Benchmark for Cu2Sc2O5 (Pna21)

Volume
- calculated, r²SCAN+U+rVV10: 11.11 Å³/atom
- calculated, r2SCAN: 11.21 Å³/atom
- calculated, r²SCAN+U: 11.22 Å³/atom
- calculated, HSE06: 11.22 Å³/atom
- calculated, PBEsol: 11.09 Å³/atom
- lab: 11.26 Å³/atom (diffraction)